First-principles data

DFT (PBE) gives orthorhombic O₃Y₂ (space group Pbcn) (remark: doubtful) a directionally averaged hole effective mass (harmonic mean) of 1.753 m0.
SevenNet-l3i5 (machine-learned potential) predicts that tetragonal O₂Te (space group P4₃2₁2) has an average volume per atom of 15.7 Å³/atom. Experimentally, it has a volume of 14.66 Å³/atom (diffraction).
MACE-MPA-0 (machine-learned potential) predicts that orthorhombic H₂HgO₄Sn (space group Pmc2₁) has a heat of formation of -1.20 eV per atom.
DFT (PBEsol) gives cubic HNa (space group Fm3̄m) (remark: without LO-TO splitting) a highest-frequency Γ mode without LO–TO splitting of 521 cm⁻¹. Measurements on HNa (Fm-3m) find a highest zone-centre phonon of 500.3 cm⁻¹ (powder, zone-centre TO phonon).
DFT-LDA gives monoclinic ordered CdS₀.₅Se₀.₅ (space group Cm) (remark: doubtful: it includes the strain energy of another functional's geometry) a heat of formation of -0.60 eV per atom.
vdW-DF2 gives tetragonal InMoS₈SnY (space group I4̄m2) (at 1.5 GPa) (remark: doubtful) a DOS near EF (about ±0.4 eV) of 0.301 states/eV per atom.
DFT (PBEsol) predicts that clinopyroxene GeMgO₃ (space group C2/c) (under uniaxial strain of +3.6% in the [001] direction, other dimensions fixed) (remark: doubtful) has a distance from germanium to the closest atom in its first coordination shell of 1.722 Å.
AM05 predicts that tetragonal Hf₂Se₈SnZr (space group I4̄2m) has a theoretical energy band gap of 0.45 eV.
DFT (r2SCAN) gives monoclinic ordered NbW₀.₇₅Mo₀.₂₅ (space group Pm) (under biaxial strain of -1.5% in the (001) plane) a maximum first-shell bond length around tungsten of 2.883 Å and a lattice strain perpendicular to the (001) planes of 2.071 %.
MACE-MPA-0 (machine-learned potential) predicts that trigonal AlO₃Y (space group P3m1) (remark: doubtful: it relaxed to a cell whose proportions differ from the given one's by over 8%) has a heat of formation of -3.16 eV per atom. Experiment gives AlO3Y (perovskite, Pnma) a formation enthalpy of -1813.4 kJ/mol (298 K).
GFN1-xTB (tight binding) predicts that trigonal ordered Ge₀.₄Si₀.₆C (space group P3m1) (under biaxial strain of -3% in the (0001) plane) has an average volume per atom of 11.1 Å³/atom.
WC gives rhombohedral Ge₂PbSi (space group R3m) a DOS near EF (about ±0.2 eV) of 0.142 states/eV per atom.
DFT-LDA predicts that W4Se5Te3 (space group P3m1) has a directionally averaged hole effective mass (harmonic mean) of 0.988 m0.
rev-vdW-DF2 predicts that tetragonal CdO₃PbZn (space group P4mm) (at 1.5 GPa) has an average volume per atom of 15.6 Å³/atom.
DFT (PBE) predicts that hexagonal Cr₃Nb₁₀Si (space group P6₃/mmc) has a largest atomic spin magnetic moment of 0.000 μ_B.
MACE-MPA-0+D3(BJ) (machine-learned potential) gives tetragonal O₅Ta₂ (space group I4/mmm) an average volume per atom of 18.8 Å³/atom. In experiments on O5Ta2 (Pmmm), the volume is 12.73 Å³/atom (diffraction).